Computed values

1. Co5Ru3P4 (Pm, No. 6): r²SCAN+rVV10 ΔE_f -0.49 eV per atom
2. CaZnNH (P3m1, No. 156): DFT (r2SCAN) ΔE_f -0.58 eV per atom
3. Ba3La4O9 (R3): DFT (r2SCAN) ΔE_f -3.31 eV per atom
4. Sc6WO12 (R-3, No. 148): DFT (r2SCAN) ΔE_f -3.56 eV per atom [expt.: formation enthalpy = -6577.2 kJ/mol]
5. Li2Ni7 (P-31m, No. 162): DFT (r2SCAN) ΔE_f 0.04 eV per atom
6. Tc2FeSi (Fm-3m, No. 225): DFT (PBE) ΔE_f -0.28 eV per atom
7. Ra2PbO4 (Pbam, No. 55): DFT (r2SCAN) ΔE_f -2.00 eV per atom
8. MoO3 (P2_1/c, No. 14): r²SCAN+rVV10 ΔE_f -2.09 eV per atom [expt.: MoO3 (Pnma): formation enthalpy = -745.3 kJ/mol (298 K, Kubaschewski thermochemical tables)]